Simulation summary

AgHf4N2S (P-6m2) by PET-OMat-S (machine-learned potential) (remark: without LO-TO splitting) => maximum zone-center phonon frequency (no LO-TO splitting) 523 cm⁻¹
IrNaSe2 (R-3m) by HSE06 => calculated bandgap energy 1.76 eV
Cd3Se2SnTe2 (R3m) by HSE06 => calculated bandgap energy 0.00 eV
AlAsO4 (P3121) by vdW-DF2 => cell volume per atom 14.5 Å³ per atom [experimental value: volume 13.68 Å³/atom (diffraction)]
F2Lu2OSe (R-3m), lattice fixed to that of La2OSeF2 by HSE06 (remark: without LO-TO splitting) => maximum zone-center phonon frequency (no LO-TO splitting) 532 cm⁻¹
TaRh2Ni (P4/mmm) by r²SCAN => E_f -0.54 eV per atom
Ba3Bi2Se6 (R-3m), lattice fixed to that of Sr3Bi2Se6 by rVV10 (remark: without LO-TO splitting) => maximum zone-center phonon frequency (no LO-TO splitting) 189 cm⁻¹
ordered Cd0.5Mg0.5S (R3m) by AM05+U => cell volume per atom 23.9 Å³ per atom
Sr2CoIrIn4 (Amm2) by PBEsol => B_0 58 GPa
CSc2ZnZr (P4/mmm) by HSE03 => calculated bandgap energy 0.00 eV
BSi2As (I-42d), at 4.5 GPa by r²SCAN0 => calculated bandgap energy 1.33 eV
PdMgSn (F-43m) by r²SCAN (remark: without LO-TO splitting) => maximum zone-center phonon frequency (no LO-TO splitting) 226 cm⁻¹